* HfRhGe in P-62m, +2% uniaxial strain along [0001]: r²SCAN a 6.523 Å, unit-cell parameter c 3.992 Å, crystal density 11.99 g cm⁻³, mean NN distance 2.602 Å, shortest center-to-vertex distance in the Hf coordination polyhedron 2.783 Å, longest Hf–X distance (X = first-shell neighbor) 3.359 Å; vs expt.: unstrained HfRhGe (P-62m): a = 6.591, c = 3.882 Å (X-ray powder diffraction)
* Sc3Ga2AlN6 in Cm, no. 8: HSEsol calculated smallest valence-to-conduction band gap at the same k-point 3.290 eV
* Ag2CoSnO4 in C2/m, spins alternating (110) planes: HSE03 largest local magnetic moment (spin contribution) 2.623 μB
* boron antimonide, 2D sheet: HSEsol CBM depth below vacuum 4.21 eV
* In3As2Sb in I-4m2: MACE-MPA-0 (machine-learned potential) average volume per atom 31.8 Å³ per atom
* Ag2Mg2CO in R3m, no. 160: GGA-PBE average volume per atom 14.8 Å³ per atom
* SnGeO4 in P-421m, no. 113: optB88-vdW effective mass of electrons 0.20 m₀
* PtInTl in F-43m, no. 216: GGA-PBE formation energy -0.25 eV atom⁻¹
* AlB2-type hafnium diboride in P6/mmm, no. 191, -3% uniaxial deformation along [0001]: WC average DOS within approximately ±0.2 eV of the Fermi level 0.099 states/eV per atom
* In in Pm-3m: r²SCAN average DOS within approximately ±0.2 eV of the Fermi level 0.513 states/eV per atom, average v_F 14.20 10⁵ m/s
* Ca3TaO4 in Pm-3m, no. 221: HSEsol calculated band gap 0.00 eV
* Ru2Ga in P63/mmc, no. 194: MACE-MPA-0 (machine-learned potential) lowest optical-branch frequency at the BZ center (negative for an imaginary mode) -83.67 cm-1
* Ge5C in P-62m, no. 189: GGA-PBE average DOS within approximately ±0.4 eV of the Fermi level 0.076 states/eV per atom
* MoSeTe, sheet, +1.2% uniaxial strain in its plane, at right angles to a shortest lattice vector: GGA-PBE CBM depth below vacuum 3.92 eV
* ZrSSe, 2D sheet, biaxially strained in plane by +3%: r²SCAN hole conductivity effective mass (directional harmonic mean) 0.254 m₀, ΔE vs. the undeformed cell 19.34 meV/atom, mean in-plane stress (σ_xx + σ_yy)/2 (negative in compression) 2.430 N/m
* bcc Fe in Im-3m: GGA-PBE c12 156.6 GPa, c44 103.8 GPa, largest local magnetic moment (spin contribution) 2.194 μB, ν_VRH 0.312, longitudinal sound velocity v_l (polycrystalline) 6.239 km s⁻¹, polycrystalline transverse sound velocity 3.264 km s⁻¹; vs expt.: C12 135 GPa (α, single crystal, 298 K), C44 118 GPa (single crystal, 300 K), ordered moment 2.18 μB (for Fe, spin moment, 3d plus 4s, neutron diffraction), Poisson's ratio 0.293 (293 K, soft), longitudinal speed of sound 5.95 km/s (polycrystal, 295 K), transverse speed of sound 3240 m/s (298 K, Armco iron)